{"compound": "LaYNb2O8", "space_group": "C2", "system": "Ti substitutional on Nb (site 2 of 2), 1 in 4", "method": "PBEsol", "computed widest gap near the Fermi level [eV]": 3.423, "computed gap between filled and empty levels [eV]": 0.000}
{"compound": "PbBi2ZrO6", "space_group": "R3", "system": "neutral Pb-on-Bi antisite (site 2 of 2), 30-atom cell", "method": "WC", "remark": "doubtful: the moment doesn't fit the electron count, so bands are partly filled on this k-mesh", "computed widest gap near the Fermi level [eV]": 1.609, "computed gap between filled and empty levels [eV]": 0.000}
{"compound": "ordered MoSe1.5Te0.5", "space_group": "P3m1", "system": "neutral Se antisite on the Mo site (next to 6 Se), 24-atom cell", "method": "LDA", "computed widest gap near the Fermi level [eV]": 0.224, "computed gap between filled and empty levels [eV]": 0.000, "expt.": "MoSe1.5Te0.5 (alloy, P63/mmc): optical gap 1.42 eV (1 layer, photoluminescence peak)"}
{"compound": "Pb3ZrTi2O9", "space_group": "Cmm2", "system": "Sb substitutional on Ti, 1 in 4", "method": "HSE06", "computed widest gap near the Fermi level [eV]": 1.497, "computed gap between filled and empty levels [eV]": 1.007, "net spin moment of the cell [μB]": 1, "largest spin moment on one atom [μB]": 0.114}
{"compound": "R-phase BFO", "system": "neutral Fe-site vacancy, 40-atom cell", "method": "HSE06", "computed widest gap near the Fermi level [eV]": 1.248, "computed gap between filled and empty levels [eV]": 1.248, "net spin moment of the cell [μB]": 2, "largest spin moment on one atom [μB]": 3.947}
{"compound": "PbSn3O8", "space_group": "Cmmm", "system": "neutral O-site vacancy (site 2 of 3), 24-atom cell", "method": "PBE+D3", "computed widest gap near the Fermi level [eV]": 1.145, "computed gap between filled and empty levels [eV]": 1.145}
{"compound": "alpha-germanium monotelluride", "space_group": "R3m", "system": "neutral Te-site vacancy, under +1% of biaxial strain in the (0001) plane, 32-atom cell", "method": "HSE06@PBE", "computed widest gap near the Fermi level [eV]": 0.537, "computed gap between filled and empty levels [eV]": 0.537, "expt.": "undoped GeTe (R3m): optical gap 0.5 eV"}
{"compound": "ScTeCl", "system": "Si substitutional on Sc in a sheet, under +1% of biaxial strain in its plane, 14.3% Si", "method": "HSE06", "computed widest gap near the Fermi level [eV]": 1.581, "computed gap between filled and empty levels [eV]": 1.581, "net spin moment of the cell [μB]": 1, "largest spin moment on one atom [μB]": 0.240}